Simulation summary

When BeS (P42/mnm) (-0.5% uniaxial strain along [001]) is calculated with HSE06, the calculated smallest direct gap is 5.019 eV.
When GeSi5 (Imm2) (+1% uniaxial strain along [001]) is calculated with LDA+SOC, the calculated smallest direct gap is 0.957 eV.
We ran HSE03 on Zn3PI3 (Pm, No. 6) and found that its calculated smallest direct gap is 2.833 eV.
We ran PBEsol on Mg4ZnO5 (I4/mmm) (-1.2% biaxial strain in the (001) plane) and found that its calculated smallest direct gap is 3.686 eV.
When LuAlNb2O8 (Cm, No. 8) (lattice parameters set to LuGaNb2O8 values) is calculated with HSE06, the calculated smallest direct gap is 5.061 eV.
We ran DD-r2SCANH on Mg2CdZnSe4 (Cm) (-1.6% biaxial strain in the (001) plane) and found that its calculated smallest direct gap is 3.240 eV.
When chlorogermane (Cmc21, No. 36) (pressurized to 6 GPa) is calculated with evGW@r2SCAN, the calculated smallest direct gap is 7.899 eV.
When Ge2HfO4 (P42/mbc, No. 135) is calculated with r2SCANh, the calculated smallest direct gap is 2.845 eV.
We ran HSE06 on CsLiCdSe2 (I-4m2, No. 119) (lattice parameters set to CsLiCdS2 values) and found that its calculated smallest direct gap is 2.896 eV.
We ran LDA on SrMg2TeO6 (R-3, No. 148) and found that its calculated smallest direct gap is 3.537 eV.
When BaAgP (P63/mmc) is calculated with HSEsol, the calculated smallest direct gap is 1.036 eV.
We ran r²SCAN on InGaS2Se (Cm) and found that its calculated smallest direct gap is 0.909 eV.
When CaGa2As2 (R-3m, No. 166) is calculated with evGW@r2SCAN, the calculated smallest direct gap is 0.694 eV.
When RbAlPH (P63mc, No. 186) is calculated with r2SCAN+D3(BJ), the calculated smallest direct gap is 2.932 eV.
When ordered Sc0.5Al0.5N (P3m1, No. 156) (ε_biax = +2% in the (11-20) plane) is calculated with OFR2, the calculated smallest direct gap is 3.237 eV.
We ran HSE06 on Ti3SnO8 (P-43m, No. 215) (lattice parameters set to Zr3SnO8 values) and found that its calculated smallest direct gap is 3.483 eV.
We ran HSE06 on BaSr2Tl3S3Cl3 (Cm, No. 8) and found that its calculated smallest direct gap is 3.448 eV.
We ran r²SCAN on Sc2Se3 (Pnma) (+4.5% biaxial strain in the (001) plane, other dimensions held) and found that its calculated smallest direct gap is 0.761 eV. When unstrained Sc2Se3 (Fddd) is measured, the band gap is 2.13 eV.
We ran LDA on ZnAl2Se4 (P-42m) and found that its calculated smallest direct gap is 1.867 eV. Measurements on ZnAl2Se4 (I-4) find a band gap of 3.68 eV (single crystal, 10 K, direct, from A exciton series limit, E||c, excitonic reflection spectra).
When SiSn (Imm2) is calculated with HSE06, the calculated smallest direct gap is 0.689 eV.
When magnesium gallium selenide (Fd-3m, No. 227) (lattice parameters set to MgSc2Se4 values) is calculated with evGW0@r2SCAN, the calculated smallest direct gap is 1.407 eV. As measured, unstrained MgGa2Se4 (defect chalcopyrite-like, tetragonal, I-4) has a band gap of 2.96 eV (powder, 300 K, UV-Vis-NIR diffuse reflectance).
When ordered Ga0.5Al0.5N (R-3m, No. 166) (pressurized to 8 GPa) is calculated with rSCAN, the calculated smallest direct gap is 3.790 eV.
When B3N2P (I-4m2) (at 12 GPa) is calculated with HSE06, the calculated smallest direct gap is 2.640 eV.
When Pt2Se2ClF3 (P1, No. 1) is calculated with r2SCAN+rVV10, the calculated smallest direct gap is 1.946 eV.
When SiGe (P3m1) is calculated with TASK, the calculated smallest direct gap is 1.226 eV.
When sinoite (disilicon dinitride oxide) is calculated with M11, the calculated smallest direct gap is 11.42 eV.
When AgBiF4 (I41/amd, No. 141) is calculated with r²SCAN, the calculated smallest direct gap is 3.473 eV.
When SrAg2S2 (P-3m1) is calculated with HSE06, the calculated smallest direct gap is 1.851 eV.
When Li2BaHfO4 (I-42m, No. 121) (lattice parameters set to Li2BaTiO4 values) is calculated with HSE06, the calculated smallest direct gap is 5.762 eV.
We ran HSE06 on BaSrHf2O6 (R3) (+0.75% shear strain between [0001] and [11-20]) and found that its calculated smallest direct gap is 6.133 eV.
When Al5P2AsBi2 (C2, No. 5) is calculated with HSE06, the calculated smallest direct gap is 1.790 eV and the hole mass (harmonic mean over directions) is 0.282 m_e.
When SrZn2F6 (P-31m, No. 162) (+2% strain along the [1-100] axis, no transverse cell relaxation) is calculated with DD-RSH-CAM, the calculated smallest direct gap is 11.85 eV.